## RhPdNi2Ge2 (space group P4mm, no. 99)
MACE-MPA-0 (machine-learned potential) results
bulk modulus K: 165 GPa

## BeCdHgS3 (space group Cm, no. 8)
PBEsol results
bulk modulus K: 69 GPa

## Y4AsP2Sb (space group Imma, no. 74), Imma order with 62% unlike pairs
MACE-MPA-0 (machine-learned potential) results
bulk modulus K: 76 GPa

## Ag2InGaS4 (space group I-42m, no. 121)
r2SCAN results
bulk modulus K: 65 GPa

## Bi4Sb2Se3 (space group P-3m1)
MACE-MPA-0+D3(BJ) (machine-learned potential) results
bulk modulus K: 41 GPa

## Nb7Mn (space group I4/mmm)
HSEsol results
bulk modulus K: 195 GPa

## Y6FeAs2 (space group P-62m)
PBEsol results
bulk modulus K: 65 GPa

## IrCo2PdGa4 (space group R-3m, no. 166)
MACE-MPA-0 (machine-learned potential) results
bulk modulus K: 174 GPa

## Sr2AgBi (space group Pm-3m, no. 221)
PET-OMat-S (machine-learned potential) results
bulk modulus K: 29 GPa

## Ti4Mn3Ru (space group Pmmm, no. 47)
MACE-MPA-0 (machine-learned potential) results
bulk modulus K: 171 GPa

## CdGa2 (space group I4/mmm, no. 139)
PET-OMat-S (machine-learned potential) results
bulk modulus K: 45 GPa

## Mg2Ta2O7 (space group Fd-3m, no. 227)
MACE-MPA-0 (machine-learned potential) results
bulk modulus K: 152 GPa

## MgSn2As2 (space group R-3m, no. 166)
AM05 results
bulk modulus K: 52 GPa

## Hf3Zr3PtPd (space group R3, no. 146)
PET-OMat-S (machine-learned potential) results
bulk modulus K: 121 GPa

## BaFeNiP2 (space group F222, no. 22)
PBEsol results
bulk modulus K: 84 GPa

## Y2Ni3AlGe4 (space group P-4m2, no. 115)
PBEsol results
bulk modulus K: 124 GPa

## Ba3CoC4 (space group C2/m, no. 12)
PBEsol results
bulk modulus K: 51 GPa

## BeZn4Te5 (space group I-4, no. 82), on the lattice of BeCd4Te5
PET-MAD-S 1.6 (machine-learned potential) results
bulk modulus K: 23 GPa

## COSe (space group R3m)
rVV10 results
bulk modulus K: 9 GPa

## Ga3AlSbAs3 (space group P3m1, no. 156)
PBEsol results
bulk modulus K: 64 GPa

## Mn4WIn3 (space group P4/mmm, no. 123)
MACE-MPA-0 (machine-learned potential) results
bulk modulus K: 88 GPa

## SiSe2 (silicon(IV) selenide) (space group C2/m, no. 12)
PBEsol results
bulk modulus K: 56 GPa

## PdAu2Sn4 (space group R-3m, no. 166)
SevenNet-l3i5 (machine-learned potential) results
bulk modulus K: 73 GPa

## BeNi2Si (space group P4/mmm, no. 123)
PBEsol results
bulk modulus K: 205 GPa

## La3Ga4 (space group Immm, no. 71)
MACE-MPA-0 (machine-learned potential) results
bulk modulus K: 44 GPa

## Ca2Sb2O7 (space group P21)
MACE-MPA-0 (machine-learned potential) results
bulk modulus K: 103 GPa
measured: Ca2Sb2O7 (Imma): bulk modulus 154.6 GPa (295 K, high-pressure X-ray diffraction to 9.23 GPa)

## YAgPb (space group P63/mmc)
HSE06 results
bulk modulus K: 67 GPa

## Sr3Bi2Se4Te2 (space group R-3m, no. 166)
rVV10 results
bulk modulus K: 38 GPa

## WRu2Zn (space group P4/mmm, no. 123), on the lattice of WCo2Zn
PBEsol results
bulk modulus K: 451 GPa

## Cd6Zn (space group R-3)
HSE06 results
bulk modulus K: 43 GPa

## CdH12TeO9 (space group R3, no. 146), on the lattice of MgH12TeO9
MACE-MPA-0 (machine-learned potential) results
bulk modulus K: 43 GPa

## TiW2CrCo8 (space group P3m1)
MACE-MPA-0 (machine-learned potential) results
bulk modulus K: 197 GPa